First-principles data

compound; symmetry; system; experimental value; functional; remark; result
Co₄FeZr; F-43m; -; -; PET-OMat-S (machine-learned potential); -; E_f -0.17 eV per atom
beta′-RuTa; -; -1.5% uniaxial strain parallel to [001]; unstrained RuTa (P4/mmm): volume 15.37 Å³/atom (diffraction); PBEsol; -; volume per atom 15.4 Å3/atom
CaCl₄Sn; C2/m; -; -; rSCAN; doubtful: it includes the strain energy of another functional's geometry; E_f -1.89 eV per atom
AlRu₆Ti; Pmm2; -; -; HSE06; -; near-Fermi-level density of states (DOS, window half-width ≈ 0.2 eV) 0.534 states/eV per atom
AlCsSe₃; Cc; -; -; HSE06; -; calculated Eg^dir 2.951 eV
Nb6AlSb; Pm-3; -; -; HSE06; -; calculated band gap 0.00 eV
Si2HCl5; P21/c; -; -; HSE06+D3; -; "mass per unit volume 1.701 g/cm3; nearest-neighbor distance averaged over all atoms 1.893 angstrom; unit-cell parameter a 7.435 angstrom; b-axis length 12.73 angstrom; lattice parameter c 10.15 angstrom; conventional-cell β 107.7 deg"
Cd₃S₂Te₂Zn; R3m; (0001) plane strained biaxially by +1%, remaining dimensions unchanged; -; HISS+SOC; -; calculated Eg^dir 0.979 eV
Co₂PtSi₃Ti₃; Cm; +1% uniaxial strain parallel to [001]; -; PBEsol; -; "near-Fermi-level density of states (DOS, window half-width ≈ 0.2 eV) 0.703 states/eV per atom; strain-induced change in total energy 0.686 meV atom⁻¹; axial stress under uniaxial loading (tensile positive) 1.670 GPa"
C₁₀H₇Cl₂NO₃S; P-1; -; -; DD-RSH-CAM; -; calculated band gap 5.55 eV
NiTi₂Zn₅; I4/mmm; +0.5% (110) biaxial strain; -; r2SCAN; -; strain along the (110) plane normal -0.682 %
full-Heusler AlCo₂Mn; -; -1.6% (110) biaxial strain; unstrained AlCo2Mn (Fm-3m): saturation moment per atom 1.002 μB (polycrystal, 4.2 K, magnetisation at 70 kOe); v2-sregTM; -; net magnetic moment μ 1.00 Bohr magnetons per atom
PdSSr; I4₁md; -; -; PBEsol; -; volume per atom 20.9 Å3/atom
Ga3Al2As4Sb; Cm; on the lattice of Ga3Al2P4Sb; -; HSE06; -; calculated band gap 1.52 eV
AlBiMg₂O₆; R3; +0.8% (0001) biaxial strain; -; r2SCAN; -; calculated band gap 2.01 eV
AlCoCu₆; P4/mmm; -; -; r2SCAN; -; net magnetic moment μ 0.00 Bohr magnetons per atom
Ba3N; Cmme; -; -; r2SCAN; -; volume per atom 44.2 Å3/atom
TaCr2BC; Pmc21; -; -; PBEsol; -; lowest zone-center optical phonon frequency (negative if imaginary) 41.43 cm^-1
HfRh; P4/mmm; -; -; PBEsol+DMFT; -; "maximum dynamically screened moment of a d shell in the paramagnetic state 0.099 Bohr magnetons; largest equal-time local magnetic moment of any d shell 1.233 Bohr magnetons; quasiparticle mass enhancement 1.075"
1T-PtSe₂; P-3m1; -; volume 20.18 Å³/atom (diffraction); LDA; doubtful: it relaxed to a cell whose proportions differ from the given one's by over 8%; volume per atom 19.2 Å3/atom
Pb3SnS4; Pmn21; -; -; HSE06; -; volume per atom 27.3 Å3/atom
CNb₂Si; P6₃/mmc; -; -; AM05; -; near-Fermi-level density of states (DOS, window half-width ≈ 0.2 eV) 0.354 states/eV per atom
As₅Ga₇Sb₂; R3m; at the lattice parameters of In₇As₅Sb₂; -; r2SCAN; -; calculated band gap 0.00 eV
Ga₄IrRh; P4/mmm; -; -; MS-B86bl; -; near-Fermi-level density of states (DOS, window half-width ≈ 0.2 eV) 0.461 states/eV per atom